First-principles data

Measurements on PtTe2 (P-3m1) find a plasma energy of 3.43 eV (in the basal plane, at 10 K, from infrared reflectivity, on a single crystal). According to r2SCAN, from the Fermi surface, PtTe2 (P-3m1) has a mean intraband plasma frequency at the r2SCAN level of 4.43 eV.
At the r2SCAN, from the Fermi surface level, SrOsSi (P4/nmm) shows a mean intraband plasma frequency at the r2SCAN level of 2.05 eV.